Calculations on LiVSi2O6 clinopyroxene (C2/c) with DFT-r2SCAN yield a volume of 10 Å³/atom. Experimentally, LiVSi2O6 (C2/c) has a volume of 10.33 Å³/atom (293 K, diffraction).
With DFT-PBEsol, we obtain for YLuCl2F4 (I4/mmm) a volume of 24 Å³/atom.
With DFT-PBEsol, we obtain for BaSnNb2O8 (C2/m) a volume of 17 Å³/atom.
With MACE-MPA-0 (machine-learned potential), we obtain for Ag2Al (Fmmm) a volume of 17 Å³/atom.